Within r²SCAN, lithium niobite (NbLiO$_2$) (3 GPa) is found to have a theoretical smallest direct gap of 1.860 eV.
rhombohedral ordered Si$_{0.5}$Ge$_{0.5}$ [R$\bar{3}$m] was studied in HSE03, where its theoretical smallest direct gap equals 0.934 eV.
Measurements on ScCuS2 (P3m1) find a smallest direct gap of 2.3 eV (optical absorption). orthorhombic ScCuS$_2$ [Pmn2$_1$] was studied in SCAN, where its theoretical smallest direct gap equals 0.824 eV.
Within HSE06@PBE, hexagonal AlInO$_3$ [P6$_3$/mmc] (biaxially strained by -0.5% in the (0001) plane) is found to have a theoretical smallest direct gap of 4.381 eV.
Within r²SCAN+D4, alpha-LiH$_2$N [I$\bar{4}$] is found to have a theoretical smallest direct gap of 4.143 eV.
As measured, unstrained BiLiO3 (Pccn) has an optical gap of 1.7 eV (diffuse reflectance). monoclinic BiLiO$_3$ [C2/c] (lattice fixed to that of LiNbO$_3$) was studied in mBJ, where its theoretical smallest direct gap equals 2.714 eV.
orthorhombic ZrPbS$_3$ [Pnma] (biaxially strained by -2.4% in the (010) plane) was studied in LDA, where its theoretical smallest direct gap equals 1.107 eV.
Within HSE06@PBE, CSi2O6 [C222] (at 12 GPa) is found to have a theoretical smallest direct gap of 8.107 eV.
HfTeO4 [Cmmm] was studied in PBE0@PBE, where its theoretical smallest direct gap equals 3.470 eV.
In experiments on PbSnO3 (Fd-3m), the band gap is 2.8 eV (powder, UV-vis diffuse reflectance). cubic perovskite PbSnO3 [Pm-3m] was studied in GW (G0W0@PBE), where its theoretical smallest direct gap equals 3.801 eV.
Experiment gives TiSrO3 (Pm-3m) a smallest direct gap of 3.75 eV (perovskite, ellipsometry). Within PBEsol0, cubic TiSrO$_3$ [Pm$\bar{3}$m] is found to have a theoretical smallest direct gap of 4.309 eV.
As measured, unstrained BiOBr (P4/nmm) has a smallest direct gap of 3.0 eV (293 K, optical absorption). Within GGA-PBEsol, BiOBr [Pnma] (+2.25% biaxial strain in the (001) plane) is found to have a theoretical smallest direct gap of 2.827 eV.